With HSE06 hybrid DFT, we obtain for tetragonal Al₄Mg in I4/m a D(E) averaged from about 0.2 eV below to about 0.2 eV above EF of 0.344 states/eV per atom. With SOGGA, we obtain for cubic BaNb₂O₆Sr in Fm3̄m (7.5 GPa) a volume of 12.7 A^3/atom. With r²SCAN+rVV10, we obtain for tetragonal Ga₂MoTi₃ in P4/mmm (remark: doubtful: it includes the strain energy of another functional's geometry) an E_f of -0.45 eV per atom. With HSE06 hybrid DFT, we obtain for rhombohedral AgGaZn₂ in R3m a bulk modulus B0 of 72 GPa. Calculations on monoclinic Bi₄MnRu in P2/m with PBEsol+SOC (remark: not the ground state) yield a calculated band gap of 0.00 eV. With MS0, we obtain for tetragonal Mg₂Ni₃W in P4/mmm a D(E) averaged from about 0.2 eV below to about 0.2 eV above EF of 0.561 states/eV per atom. With MACE-MPA-0 (machine-learned potential), we obtain for monoclinic Cd₆STe₅ in C2/m a Voigt–Reuss–Hill shear modulus of 17.20 GPa, a Young's modulus (Voigt–Reuss–Hill average) of 45.40 GPa, a νH of 0.320, an isotropic aggregate VP of 3.105 km s⁻¹, a transverse wave speed cT in a polycrystalline solid of 1.599 km s⁻¹ and a θD from elastic constants of 176.3 K. With r2SCAN meta-GGA, we obtain for cubic GaGeRu in F4̄3m a minimum optical phonon frequency ω_min at the Γ point (imaginary modes negative) of 175.1 cm⁻¹. With DFT (PBEsol), we obtain for hexagonal Sc₇Ti in P6̄m2 an E_f of 0.04 eV per atom. Calculations on hexagonal LaPtZn in P6̄m2 with PET-OMAD-S (machine-learned potential) (remark: doubtful: it relaxed to a cell whose proportions differ from the given one's by over 8%) yield a minimum optical phonon frequency ω_min at the Γ point (imaginary modes negative) of 74.65 cm⁻¹. Calculations on hexagonal AuCoTe₂ in P6₃/mmc with PET-MAD-S 1.6 (machine-learned potential) (remark: without LO-TO splitting) yield a top zone-centre optical mode of 262 cm⁻¹. With HSE06 hybrid DFT, we obtain for tetragonal FeI₄Li in I4̄ (remark: doubtful) a directionally averaged hole effective mass (harmonic mean) of 1.578 m_0. Calculations on monoclinic Bi₃La₃SeTe₂Y₃ in Cm (4 GPa) with vdW-DF-cx yield a D(E) averaged from about 0.4 eV below to about 0.4 eV above EF of 0.438 states/eV per atom. With DFT (PBEsol), we obtain for rhombohedral CdMg₂O₅Zn₂ in R3m a volume of 12.6 A^3/atom. Calculations on monoclinic Cd₅S₃SeTe₂Zn in Cm ((010) biaxial strain, ε = -3%) with HISS+SOC yield a calculated lowest direct bandgap of 1.792 eV, an E_strain of 12.83 meV/atom and an average in-plane stress (tensile positive) of -2.397 GPa. Calculations on tetragonal GeLi₂PbS₄ in I4̄2m with PET-MAD-S 1.6 (machine-learned potential) yield a volume of 21.0 A^3/atom. Calculations on triclinic Br₂ClInTl in P1 with GW (G0W0@r²SCAN) yield a calculated band gap of 2.62 eV. With DFT (PBEsol), we obtain for monoclinic Hg₃SSe₂ in Cm a volume of 27.6 A^3/atom. With DFT (PBEsol), we obtain for tetragonal Ag₂Au₂SbSn in I4mm an E_f of -0.08 eV per atom. Calculations on SiCl3 in R-3 (at 2 GPa) with DFT-LDA (remark: without LO-TO splitting) yield a top zone-centre optical mode of 638 cm⁻¹. Calculations on monoclinic Li₃O₄Ta in C2/m with DFT (PBEsol) yield a volume of 9.3 A^3/atom. When Li3O4Ta (C2/c) is measured, the volume is 9.43 Å³/atom (293 K, diffraction). Calculations on tetragonal RhSc₄Zr in P4/mmm with TM yield a volume of 21.7 A^3/atom. With PET-OMat-S (machine-learned potential), we obtain for tetragonal ordered Rb₀.₅Li₀.₅Cl in P4/nmm (remark: without LO-TO splitting) a top zone-centre optical mode of 372 cm⁻¹. With DFT (PBEsol), we obtain for triclinic Lu₅O₁₂ScTa in P1 a bulk modulus B0 of 169 GPa.